Computed values

When InGaPSb (space group R3m, #160) (lattice fixed to that of InGaAsSb) is calculated with PET-OMat-S (machine-learned potential) (remark: without LO-TO splitting), the top zone-centre optical mode is 293 cm^-1.
When wurtzite InAs is calculated with PBE (remark: without LO-TO splitting), the top zone-centre optical mode is 201 cm^-1. As measured, InAs (P63mc) has a highest zone-centre phonon of 217.2 cm⁻¹ (nanostructure, 78 K, Raman scattering).
When In$_{4}$TeSe$_{2}$S (space group P3m1, #156) is calculated with MACE-MPA-0+D3(BJ) (machine-learned potential) (remark: without LO-TO splitting), the top zone-centre optical mode is 257 cm^-1.
When matlockite PbFCl ((001) in-plane biaxial strain of +3%, no out-of-plane cell relaxation) is calculated with PBE (remark: without LO-TO splitting), the top zone-centre optical mode is 260 cm^-1.
We ran SevenNet-0 (machine-learned potential) on Gd$_{2}$AuAs$_{4}$ (gadolinium gold arsenide) (space group P$\bar{4}$m2, #115) (remark: without LO-TO splitting) and found that its top zone-centre optical mode is 160 cm^-1.
When ZrRuN$_{2}$ (zirconium ruthenium nitride) (space group R$\bar{3}$m, #166) (under +1.2% shear between [0001] and [1$\bar{1}$00]) is calculated with PET-OMat-S (machine-learned potential) (remark: without LO-TO splitting), the top zone-centre optical mode is 597 cm^-1.
We ran PBEsol on MgZnO$_{2}$ (magnesium zinc oxide) (space group P3m1, #156) (external pressure of 6 GPa) (remark: without LO-TO splitting) and found that its top zone-centre optical mode is 578 cm^-1.
We ran PBEsol on beta-Si3N4 (space group P63/m) (+2.25% biaxial strain in the (11-20) plane, other dimensions held) (remark: without LO-TO splitting) and found that its top zone-centre optical mode is 986 cm^-1. As measured, unstrained Si3N4 (P63/m) has a highest zone-centre phonon of 1047 cm⁻¹ (Raman).